Simulation summary

DFT-HSE06 gives the (010) facet of TiO$_2$ (Pnma, orthorhombic) (film thickness 3.8 Å) a computed E$_g$ of 5.2 eV. In experiments on bulk TiO2 (I41/amd), the band gap is 3.4 eV.
PET-OMat-S (machine-learned potential) gives a neutral Sn-on-Se antisite (next to 3 Sn) in HfSnS2Se2 (P3m1) (24-atom cell, from the pure elements) (remark: doubtful: it includes the strain energy of another functional's geometry) a formation energy E$_f$ of 1.3 eV.
DFT-PBEsol gives wurtzite AlN (remark: doubtful: it includes the strain energy of another functional's geometry) a ΔE$_f$ of -1.4 eV/atom. As measured, it has a formation enthalpy of -318.6 kJ/mol, or -1.651 eV/atom (hexagonal).
DFT-r2SCAN predicts that the (100) facet of ThCr2Si2-type BaPd$_2$As$_2$ (film thickness 9.0 Å) has a density of states within about 0.2 eV of the Fermi energy of 0.425 states/eV per atom.